Ca<sub>2</sub>OPo (P4/nmm, No. 129) | RS-DDH | calculated direct gap E<sub>g</sub>,dir 2.712 eV
Rn (Im-3m, No. 229), pressure: 6 GPa | HSE06+D3 | calculated direct gap E<sub>g</sub>,dir 5.710 eV
TlGaSSe (P3m1), +2.25% uniaxial strain along [1-100] | GLLB-SC | calculated direct gap E<sub>g</sub>,dir 0.701 eV
KLaI<sub>4</sub> (P4/mmm, No. 123) | r²SCAN (remark: doubtful: two programs disagree under PBEsol) | calculated direct gap E<sub>g</sub>,dir 2.066 eV
C<sub>3</sub>H<sub>6</sub>CrN<sub>2</sub>O<sub>6</sub> (P2<sub>1</sub>/m, No. 11), (001) plane strained biaxially by -1.5% | HSE | calculated direct gap E<sub>g</sub>,dir 2.860 eV | orientationally averaged effective hole mass (harmonic average) 4.708 m0
Ta<sub>2</sub>Se<sub>5</sub> (Pmmn, No. 59) | HSE06+D3(BJ) | calculated direct gap E<sub>g</sub>,dir 1.505 eV
MgZn3S2Se2 (Cmm2) | SOGGA11-X | calculated direct gap E<sub>g</sub>,dir 4.872 eV
Rb<sub>2</sub>PdS<sub>2</sub> (Cmc2<sub>1</sub>, No. 36) | PBE0 | calculated direct gap E<sub>g</sub>,dir 3.406 eV
Rb<sub>2</sub>SbSeCl<sub>5</sub> (I4mm, No. 107), shear strain of +2.25% between the [110] and [001] directions | TPSSh | calculated direct gap E<sub>g</sub>,dir 1.089 eV | energy relative to the unstrained structure 0.226 meV/atom | tangential stress 0.110 GPa
C<sub>5</sub>H<sub>5</sub>Br<sub>2</sub>N (Pca2<sub>1</sub>, No. 29), pressure: 6 GPa | evGW0@r²SCAN | calculated direct gap E<sub>g</sub>,dir 4.521 eV
NaLuSe<sub>2</sub> (R-3m, No. 166), in the NaGdSe<sub>2</sub> lattice | HSE | calculated direct gap E<sub>g</sub>,dir 3.732 eV
BaHfAs<sub>2</sub>O<sub>8</sub> (P-3m1, No. 164), in the BaHfV<sub>2</sub>O<sub>8</sub> lattice | HSE | calculated direct gap E<sub>g</sub>,dir 5.416 eV
ordered Cd<sub>0.75</sub>Hg<sub>0.25</sub>S (Amm2, No. 38), (010) plane strained biaxially by -0.75% | GGA-PBEsol | calculated direct gap E<sub>g</sub>,dir 0.687 eV
LuNbO4 (P2/c) | HSE | calculated direct gap E<sub>g</sub>,dir 5.224 eV
ordered Mg<sub>0.25</sub>Hg<sub>0.75</sub>S (R3m, No. 160), +4.5% biaxial strain in (11-20), no Poisson relaxation | HSE | calculated direct gap E<sub>g</sub>,dir 0.690 eV
ordered RuSi<sub>0.5</sub>Ge<sub>0.5</sub> (P2<sub>1</sub>, No. 4), in the Fe<sub>2</sub>SiGe lattice | QSGW (remark: doubtful) | calculated direct gap E<sub>g</sub>,dir 0.581 eV [experiment: unstrained RuSi0.5Ge0.5 (alloy, P213): band gap = 0.2 eV (electrical transport)]
cuprite Cu<sub>2</sub>O, shear strain of +2.25% between the [110] and [001] directions | GGA-PBEsol | calculated direct gap E<sub>g</sub>,dir 0.544 eV [experiment: unstrained Cu2O (Pn-3m): band gap = 2.17 eV (0 K, direct)]
Pb<sub>3</sub>HfMn<sub>2</sub>O<sub>9</sub> (P-3m1, No. 164) | r²SCAN | calculated direct gap E<sub>g</sub>,dir 1.569 eV
BaCdBiCl (P4/nmm) | HSE (remark: doubtful) | calculated direct gap E<sub>g</sub>,dir 0.237 eV
Ca<sub>4</sub>TiN<sub>4</sub> (P-1, No. 2), under uniaxial strain of -2% in the [001] direction | optPBE-vdW | calculated direct gap E<sub>g</sub>,dir 1.754 eV
Al7PAs2Sb4 (R3m), at 2 GPa | GW (G₀W₀@PBEsol) | calculated direct gap E<sub>g</sub>,dir 1.206 eV
ordered Ga<sub>0.5</sub>Al<sub>0.5</sub>N (Cm, No. 8), +1.5% biaxial strain in (100), no Poisson relaxation | HSE06@PBE | calculated direct gap E<sub>g</sub>,dir 3.958 eV
NaBe<sub>4</sub>As<sub>3</sub> (P4/mmm, No. 123) | LMBJ | calculated direct gap E<sub>g</sub>,dir 1.430 eV
CAl<sub>4</sub>Cl<sub>6</sub>O (R3m, No. 160), pressure: 1 GPa | r²SCAN+D4 | calculated direct gap E<sub>g</sub>,dir 2.748 eV